At the PET-OMat-S (machine-learned potential) level, ordered LiMg$_{0.5}$Cd$_{0.5}$N [R3m, #160] (remark: without LO-TO splitting) shows an ω$_{max}$(Γ) of 520 1/cm.
According to r2SCAN meta-GGA, AlO [P4$_1$2$_1$2, #92] (with the lattice vectors of GaO) (remark: doubtful) has a m$_e$* of 1.50 mₑ.
At the r2SCAN meta-GGA level, Hf$_3$Si$_2$ [P4/mbm, #127] shows a bulk modulus of 150 GPa.
According to r2SCAN meta-GGA, BaVSSe$_2$ [Amm2, #38] (spin-unpolarized) (remark: doubtful: the gap is so narrow that the bands may be crossed or inverted) has a calculated electronic band gap of 0.1 eV.
At the PET-OMat-S (machine-learned potential) level, Cr$_2$ZnN [P6$_3$/mmc, #194] (remark: doubtful: it relaxed to a cell whose proportions differ from the given one's by over 8%; without LO-TO splitting) shows an ω$_{max}$(Γ) of 575 1/cm.
According to HSE06 hybrid DFT, In$_3$GaAl$_3$P$_7$ [R3m, #160] (-2% biaxial strain parallel to (0001)) has a strain perpendicular to the (0001) plane of 1.088 %.
According to DFT (PBEsol), SrZnOTe [P63mc] has a bulk modulus of 51 GPa.
According to r²SCAN+rVV10, SrAg$_2$C$_2$O$_6$ [P$\bar{3}$, #147] has a formation enthalpy of -1.5 eV per atom.
At the r2SCAN meta-GGA level, Mn2Co3NiAu2N [Fmm2] shows a magnetic moment per atom of 1.4 μB/atom.
Measurements on C9H3Cl2NO2S (C2/c) find a volume of 13.11 Å³/atom (120 K, diffraction). At the HSE06+D3 level, C$_9$H$_3$Cl$_2$NO$_2$S [C2/c, #15] shows an atomic volume of 14 Å^3/atom.
According to DFT (PBEsol), Ti$_2$Te [C2/m, #12] has a lattice parameter a of 14.09 Å, a unit-cell edge length b of 3.552 Å, a lattice parameter c of 9.409 Å, a crystal density of 6.300 g/cm³, a ⟨d$_{NN}$⟩ of 2.735 Å and a lattice parameter β (conventional cell) of 90.77 degrees.
At the r2SCAN meta-GGA level, La$_6$C$_2$SnSb [Fm$\bar{3}$m, #225] shows a formation enthalpy of -0.7 eV per atom.
At the MGGAC level, ZrPt$_6$Al [P4/mmm, #123] shows a D(E) averaged from about 0.2 eV below to about 0.2 eV above E$_F$ of 0.452 states/eV per atom.
At the MS0 level, BPH5Br [Cmc21] shows an optical absorption threshold at 10 per micron of 5.833 eV, a reflectance R at λ = 589 nm of 6.920 %, a refractive index n (λ = 589 nm) of 1.714, a 589 nm extinction coefficient of 0.000, a refractive index n (λ = 193 nm) of 2.168 and a 193 nm extinction coefficient of 0.417.
At the r2SCAN meta-GGA level, Mg3Hg2STe4 [R3m] shows an atomic volume of 32 Å^3/atom.
As measured, unstrained Tl3AsSe3 (R3m) has a band gap of 1.3 eV. According to DFT (PBEsol), Tl$_3$AsSe$_3$ [R3m, #160] (under uniaxial strain of +2.25% in the [1$\bar{1}$00] direction, other dimensions fixed) has a calculated electronic band gap of 0.5 eV.
At the WC level, Ca$_2$BiTaO$_6$ [Amm2, #38] (remark: doubtful: it includes the strain energy of another functional's geometry) shows a formation enthalpy of -2.5 eV per atom.
At the DFT (PBEsol) level, Nb$_4$GaC$_3$ [P6$_3$/mmc, #194] (+1.6% biaxial strain parallel to (0001)) shows a calculated electronic band gap of 0.0 eV.
Measurements on UCuAs2 (P4/nmm) find a net moment of 0.318 μB/atom (by magnetic measurements, on a single crystal). At the optB88-vdW level, UCuAs2 [P4/nmm] shows a magnetic moment per atom of 0.5 μB/atom.
At the DFT (PBEsol) level, HfZrMoN$_2$ [Cm, #8] shows an atomic volume of 13 Å^3/atom.
At the r2SCAN meta-GGA level, Ca$_2$SnO$_4$ [Fddd, #70] shows an optical absorption threshold at 10 per micron of 4.067 eV, a reflectance R at λ = 589 nm of 10.12 %, a refractive index n (λ = 589 nm) of 1.933, a 589 nm extinction coefficient of 0.000, a refractive index n (λ = 193 nm) of 2.125 and a 193 nm extinction coefficient of 0.416.
According to HSE06 hybrid DFT, In2Al6P5As3 [P3m1] (remark: doubtful: it includes the strain energy of another functional's geometry) has a formation enthalpy of -0.6 eV per atom.
According to DFT (PBEsol), Ag2Ni [P-3m1] has a Debye temperature from elastic constants of 292.3 K.
Measurements on C16H6N4O4 (P21) at ambient pressure find a volume of 10.83 Å³/atom (100 K, diffraction). At the rVV10 level, C$_{16}$H$_6$N$_4$O$_4$ [P2$_1$, #4] (P = 3 GPa) shows an atomic volume of 9 Å^3/atom.
According to SCAN, ScNbO$_4$ [I4$_1$/amd, #141] has a m$_e$* of 0.98 mₑ.
According to DFT (PBEsol), ordered MgSn$_{0.75}$Ge$_{0.25}$Sb$_2$ [P1, #1] has an atomic volume of 34 Å^3/atom.
In the lab, AuI (P42/ncm) shows a volume of 32.48 Å³/atom (diffraction). According to PET-OMAD-S+D3(BJ) (machine-learned potential), AuI [Cmcm, #63] has an atomic volume of 29 Å^3/atom.
According to HISS, ordered SrNi$_2$Mg$_{1.5}$Zn$_{1.5}$ [Cmmm, #65] has a D(E) averaged from about 0.4 eV below to about 0.4 eV above E$_F$ of 0.357 states/eV per atom.
At the WC level, Cs$_2$GeClBr$_3$ [Immm, #71] shows a calculated minimum vertical band gap of 1.242 eV.
According to PET-OMat-S (machine-learned potential), SrMnCdP [P4/nmm, #129] (remark: without LO-TO splitting) has an ω$_{max}$(Γ) of 338 1/cm.
According to r2SCAN meta-GGA, MgCu$_2$SnTe$_4$ [Amm2, #38] has a formation enthalpy of -0.4 eV per atom.
According to DFT (PBEsol), MgCo$_2$Si [Fm$\bar{3}$m, #225] has a D(E) averaged from about 0.2 eV below to about 0.2 eV above E$_F$ of 0.540 states/eV per atom and a ⟨v$_F$⟩ of 2.749 10⁵ m/s.